DFT results

formula	symmetry	functional	calculated band-gap energy [eV]	observed
α-platinum dioxide	P-3m1, trigonal	HSE06	2.92	PtO2 (P-3m1): band gap = 1.8 eV (nanostructure, quoted from Jin et al.)
monoclinic Sn2CdHgLi4S8	Pm, monoclinic	r2SCAN+rVV10	2.15	-